rock-salt SrO; r2SCAN0; calculated minimum direct energy gap: 5.94 eV; D$_{calc}$: 5.08 g/cm3; signed distance to the hull of all other phases (positive above): -839 meV/atom [lab value: smallest direct gap = 5.79 eV (NaCl type, single crystal, 2 K, direct gap at X point), density = 5.009 g/cm³ (rock salt, polycrystal)]
hexagonal Zr$_{5}$Pb$_{3}$ (#193); r2SCAN+rVV10; D$_{calc}$: 9.58 g/cm3; signed distance to the hull of all other phases (positive above): -14 meV/atom; cohesive energy: 5.30 eV atom⁻¹; Fermi-level density of states: 0.54 per eV per atom
inverse spinel Zn$_{2}$SnO$_{4}$ (#74); r²SCAN; electronic contribution to the dielectric constant from r2SCAN: 4.07 [lab value: Zn2SnO4 (Fd-3m): electronic permittivity = 4.06 (film, optical reflectance)]
orthorhombic GeS$_{2}$, H interstitial defect; r2SCAN, against HSE06's band edges (remark: relaxed again to a c axis 8% longer than its try's); E$_{C}$ − E$_{D}$: 1.26 eV; deepest defect level measured from the nearest band edge: 1.26 eV; energy of the defect's acceptor level (E$_{VBM}$ = 0): 2.31 eV; defect formation energy of interstitial hydrogen in the +1 charge state for E$_{F}$ at the top of the valence band: -0.55 eV